Computed values

Calculations on AgCaSb (space group P63mc, hexagonal) with DFT (LDA) yield a polycrystalline shear modulus in the Voigt-Reuss-Hill approximation of 36.01 GPa, a Hill Young's modulus EH of 91.47 GPa, an elastic modulus C11 of 126.5 GPa, an elastic modulus C12 of 67.93 GPa, an elastic modulus C13 of 33.44 GPa and an elastic modulus C33 of 92.91 GPa.

Calculations on GaCdCsCl6 (space group P312, trigonal) (lattice fixed to that of CsPbGaCl6) with DFT (r2SCAN) yield an ε(0) of 8.6.

With PET-OMAD-S (machine-learned potential), we obtain for wurtzite CdSe (space group P63mc) (+1.6% biaxial strain in the (11-20) plane) an average volume per atom of 28.6 Å³/atom. As measured, unstrained CdSe (P63mc) has a volume of 28.05 Å³/atom (diffraction).

Calculations on Cu2AgAu3 (space group P4/mmm, tetragonal) with DFT-PBEsol (remark: without LO-TO splitting) yield a top zone-centre optical mode of 202 cm⁻¹.

With PBEsol+SOC, we obtain for Sc2MnRu2Sn (space group P-3m1) a magnetization M of 0.47 μB per atom.

Calculations on SnBa2I6 (space group C2/m, monoclinic) with rVV10 yield a ΔHf of -1.71 eV per atom.

With TM, we obtain for Ag2CuGeS4 (space group I-4) (remark: doubtful: it includes the strain energy of another functional's geometry) a ΔHf of -0.18 eV per atom.

With vdW-DF-cx, we obtain for VRu2Si (space group Fm-3m) (at 10 GPa) (remark: not the ground state) a magnetization M of 0.18 μB per atom.

With PET-OMAD-S (machine-learned potential), we obtain for PbCdSe2 (space group C2/m, monoclinic) a ΔHf of -0.49 eV per atom.

With DFT-PBEsol, we obtain for Mo2HfSiC4 (space group P3m1, trigonal) a ΔHf of 0.11 eV per atom.

Calculations on h-boron nitride (space group P63/mmc, hexagonal) (under +4.5% shear between [0001] and [1-100]) with GFN1-xTB (tight binding) yield a frequency of the lowest Γ-point optical mode (negative values denote imaginary frequencies) of 10.70 cm⁻¹.

With PBEsol+U, we obtain for IrDySi3 (space group I4mm, tetragonal) (uniaxially strained by -1% along [100]) (remark: doubtful: the run may have ended in a false, metastable or unconverged electronic or spin state) a magnetization M of 0.91 μB per atom.